formula	space group	case	functional	remark	result	observed
LiI	Fm-3m	+1.5% biaxial strain in the (001) plane	GW (G₀W₀@PBE)	-	theoretical electronic band gap 5.87 eV	unstrained LiI (NaCl structure, Fm-3m): band gap = 6.1 eV
tetragonal Hf2Ge	I4/mcm	(001) biaxial strain, ε = -2.4%	PBEsol	-	strain energy 21.63 meV per atom; average in-plane stress (tensile positive) -7.591 GPa	-
NaNO2	Imm2	+0.75% shear strain between [010] and [100]	r2SCAN	doubtful	shortest Na–neighbor distance in the first coordination shell 2.423 angstrom	-
zinc-blende indium phosphide	-	uniaxial strain ∥ [111]: -2.4%	PBE+D3(BJ)	-	directional harmonic mean hole mass ⟨1/m_h*⟩⁻¹ 0.131 m_0	unstrained InP (sphalerite, F-43m): hole mass = 0.4 m_e
hcp zinc	-	-	r2SCAN	doubtful	electronic density of states near the Fermi level (within about 0.2 eV) 0.173 states/eV per atom	-
rock-salt scandium monosulfide	-	-	PBE	-	electronic density of states near the Fermi level (within about 0.2 eV) 0.543 states/eV per atom; average v_F 7.137 10⁵ m/s; direction-averaged ω_p 6.544 eV; product of resistivity and electron mean free path, averaged over directions 8.600 10⁻¹⁶ Ω m²	-
fcc calcium	Fm-3m	-	r2SCAN	-	electronic density of states near the Fermi level (within about 0.2 eV) 1.163 states/eV per atom; average v_F 4.496 10⁵ m/s; direction-averaged ω_p 4.621 eV; product of resistivity and electron mean free path, averaged over directions 12.78 10⁻¹⁶ Ω m²	-
trigonal AlNbC2	P3m1	-	r2SCAN	-	formation enthalpy -0.13 eV atom⁻¹	-
rhombohedral sodium yttrium sulfide	R-3m	-	PET-OMAD-S (machine-learned potential)	-	V/N 22.1 Å^3/atom	volume = 22.49 Å³/atom (302 K, diffraction)
tetragonal NbSiAs	P4/nmm	at a pressure of 4 GPa	PBEsol	-	V/N 15.5 Å^3/atom	NbSiAs (P4/nmm) at ambient pressure: volume = 16.04 Å³/atom (diffraction)
B1 tantalum carbide	-	-	LDA+SOC	-	electronic density of states near the Fermi level (within about 0.2 eV) 0.319 states/eV per atom; average v_F 9.342 10⁵ m/s	-
L21 HfNi2Ga	-	-	PBEsol	-	V/N 13.5 Å^3/atom	volume = 13.81 Å³/atom (diffraction)
Rb	I4/mmm	-	PET-OMat-S (machine-learned potential)	-	energy relative to bcc 0.00 meV per atom	-
L12 TiPd3	Pm-3m	-	SevenNet-0 (machine-learned potential)	-	formation enthalpy -0.65 eV atom⁻¹	TiPd3 (P63/mmc): formation enthalpy = -260 kJ/mol (powder, direct synthesis calorimetry)
rock-salt sodium chloride	-	-	PBEsol	-	ρ 2.200 g/cm³; average distance from each atom to its closest neighbor 2.804 angstrom; cell parameter a 5.609 angstrom; mean distance d_avg of the 6 nearest atoms from the Na site 2.804 angstrom	density = 2.165 g/cm³ (rock salt), a = 5.63 Å (X-ray diffraction)
trigonal ordered ZnS0.5Se0.5	P3m1	(0001) biaxial strain, ε = -1.5%	Stillinger-Weber (force field)	-	strain energy 4.284 meV per atom; average in-plane stress (tensile positive) -2.226 GPa	-
hexagonal Li3P	P63/mmc	-1% biaxial strain in the (0001) plane	PBE0	-	theoretical electronic band gap 1.89 eV	-
zinc-blende mercury selenide	-	-	Stillinger-Weber (force field)	-	V/N 28.1 Å^3/atom	volume = 27.98 Å³/atom (diffraction)
WRuN	R3m	-	PBEsol	-	ρλ figure of merit for basal-plane transport 10.34 10⁻¹⁶ Ω m²; c-axis resistivity scaling figure of merit (ρ_0λ) 21.15 10⁻¹⁶ Ω m²	-
tetragonal lithium gallium selenide	I-42d	-	PBEsol	-	second-order elastic constant C13 34.22 GPa; second-order elastic constant C33 53.04 GPa; second-order elastic constant C44 26.30 GPa; Poisson's ratio (Voigt–Reuss–Hill average) 0.308; polycrystalline longitudinal sound velocity 3.814 km/s; S-wave velocity of the polycrystalline material 2.007 km/s	-
fluorite-type PtGa2	Fm-3m	+1.12% shear strain between [110] and [001]	r2SCAN	-	electronic density of states near the Fermi level (within about 0.2 eV) 0.356 states/eV per atom; average v_F 11.27 10⁵ m/s; direction-averaged ω_p 8.495 eV; product of resistivity and electron mean free path, averaged over directions 8.122 10⁻¹⁶ Ω m²; strain energy 0.298 meV per atom; shear stress τ 0.420 GPa	-
D03 Cu3Al	-	-	r²SCAN+SOC	-	V/N 12.1 Å^3/atom	-
tetragonal titanium hydride	-	-	rSCAN	-	electronic density of states near the Fermi level (within about 0.2 eV) 0.343 states/eV per atom	-
Hf3TiB8	P6/mmm	-	PBEsol	-	V/N 9.4 Å^3/atom	-